First-principles data

The (112̄0) face of NbTa₂HfC₄ (R3m, rhombohedral) (7.9 Å thick layer) was studied in r2SCAN, where its computed band-gap energy equals 0.00 eV.

Within PBEsol, the v_O[0] defect (next to 2 Ti) in orthorhombic perovskite barium titanate (pure-element reservoirs, 30-atom supercell) is found to have an energy of formation of 5.51 eV.

Within r2SCAN+rVV10, a nanosheet of Pt₃VS₂Se₆ is found to have an electron affinity (EA) of 5.09 eV.

The (010) surface of Ga3Al2P5 (Imm2) (9.6 Å film) was studied in HSEsol, where its ionization potential equals 6.08 eV.

Within rev-vdW-DF2, Zr₃S₂Te₄ (R3, rhombohedral) is found to have a computed band-gap energy of 0.00 eV.

The (100) face of RuY₂F₂ (I4/mmm, tetragonal) (7.0 Å thick layer) was studied in vdW-DF-C09 (remark: doubtful: it includes the strain energy of another functional's geometry), where its surface energy per unit area equals 1.54 J/m2.

Within HSE06, the (100) face of stannite CFTS (5.4 Å thick layer) (remark: not the ground state) is found to have a magnetic moment per atom of 0.50 μB/atom.

Within SCAN, CoRhMgSi (F4̄3m, cubic) is found to have a near-Fermi-level density of states (DOS, window half-width ≈ 0.4 eV) of 0.405 states/eV per atom.

The Sbᵢ[0] defect in Bi₂Y₆Sb₃Te (C2/m, monoclinic) (supercell size: 36 atoms) was studied in r2SCAN, where its near-Fermi-level density of states (DOS, window half-width ≈ 0.4 eV) equals 0.233 states/eV per atom.

The (100) face of plutonium oxybromide (P4/nmm, tetragonal) (4.0 Å thick layer) was studied in optPBE-vdW, where its magnetic moment per atom equals 1.67 μB/atom.

Within LMBJ, the Ni_Mg defect in wurtz-stannite Cu₂MgSiS₄ (sublattice concentration 1/4) is found to have a net spin magnetization integrated over the cell of 2 μ_B and a largest local spin magnetic moment μ_spin of 1.510 μ_B.

The (110) face of Cr₄Mo (I4/m, tetragonal) (9.1 Å thick layer) was studied in LDA, where its near-Fermi-level density of states (DOS, window half-width ≈ 0.2 eV) equals 0.803 states/eV per atom.

The (110) face of ordered Hf₀.₅Ti₁.₅Mn (P4/mmm, tetragonal) (8.5 Å thick layer) was studied in PBEsol, where its surface energy per unit area equals 2.24 J/m2.

Within LDA, alpha-PbO2-type tin dioxide is found to have a computed widest DOS gap near the Fermi level EF of 1.132 eV and a computed E_gap (HOMO-LUMO) of 1.132 eV. Experiment gives SnO2 (Pbcn) a band gap of 3.74 eV (film, optical transmission).

The (110) surface of Nb4Mo3Cr (P4/mmm) (4.5 Å film) was studied in PBEsol+SOC, where its magnetic moment per atom equals 0.23 μB/atom.

Within PBEsol, Ti4NiPt (P4/mmm) is found to have a cell volume per atom of 14.9 A^3/atom.

Within SevenNet-l3i5 (machine-learned potential), Al₃RhSc₃Si₂ (P6̄2m, hexagonal) is found to have a bulk modulus B0 of 111 GPa.

The Ge_Al defect in AlIr₃V₂ (P4/mmm, tetragonal) (sublattice concentration 1/4) was studied in PET-OMat-S (machine-learned potential), where its substitution energy E_sub equals 1.66 eV.

Within mBEEF, Al substituting for Ge in Nb4GeC2Sb (P-6m2) (1 in 4) is found to have a near-Fermi-level density of states (DOS, window half-width ≈ 0.4 eV) of 0.459 states/eV per atom.

Within HSEsol, Au8Al (I4/mmm) is found to have a near-Fermi-level density of states (DOS, window half-width ≈ 0.2 eV) of 0.254 states/eV per atom.

A neutral N interstitial in Ru4Ir (R-3m) (35-atom cell) was studied in HSE06, where its near-Fermi-level density of states (DOS, window half-width ≈ 0.4 eV) equals 0.736 states/eV per atom.

Within PBEsol, In₂Zn₅Se₈ (I4̄m2, tetragonal) is found to have an E_form of -0.61 eV/atom.

Within r2SCAN+SOC, the Ag_Au defect in Au₂Pt₃ (P3̄m1, trigonal) (sublattice concentration 1/14) (remark: doubtful: it includes the strain energy of another functional's geometry) is found to have a substitution energy E_sub of -0.25 eV.

The (001) face of cubic calcium hexafluorozirconate (4.3 Å thick layer) was studied in N12, where its electron affinity (EA) equals 2.77 eV.